DFT results

According to DFT-r2SCAN, orthorhombic AlFeKH6 (No. 74) has an E_form of -0.13 eV per atom.

At the DFT-r2SCAN level, tetragonal CoSc2 (No. 140) shows an E_form of -0.13 eV per atom. When it is measured, the formation enthalpy is -80.09 kJ/mol (powder, direct synthesis calorimetry).

According to a fit to the RPA's screening (on r2SCAN's bands), rhombohedral In2MgSe2S2 (No. 166) has a screening wavenumber of 1.19 Å⁻¹.

At the DFT-r2SCAN level, orthorhombic OsLa2 (No. 62) shows a magnetic moment of 0.00 μB per atom.

According to r2SCAN, with a core hole, tetragonal Cu2CaP2 (No. 139) (element: P) has a mean P 2p3/2 BE (with core hole) of 129.20 eV and a span of 2p3/2 XPS binding energies over all phosphorus sites of 0.00 eV.

According to DFT-HSE06, tetragonal ordered SrBr1.6Cl0.4 (No. 85) has a calculated direct band gap of 5.71 eV.

According to DFT-HSE06, ullmannite-type IrSbSe (P213) (carriers: electrons) has a HSE06 electron effective mass along the lightest direction of 1.44 mₑ, an effective mass m* of electrons along the axis of largest mass from the HSE06 hybrid functional of 1.44 mₑ, an assured conduction-band density of states effective mass at the HSE06 level of 1.91 mₑ, a HSE06 Fermi surface complexity factor for electrons of 4.1, an assured electron Fermi-surface complexity factor Nv*K* at the HSE06 level of 3.3 and a min[E_CB2(k) − E_CB1(k)] for k near the CBM (HSE06) of 0.00 eV.

At the r2SCAN+rVV10 level, tetragonal InCs4I5(001) (No. 79) shows a surface energy σ of 0.14 J/m^2.